First-principles data

* LaAuSb2 (P4/nmm): r2SCAN volume 26.5 Å^3/atom [expt.: volume 25.66 Å³/atom (diffraction)]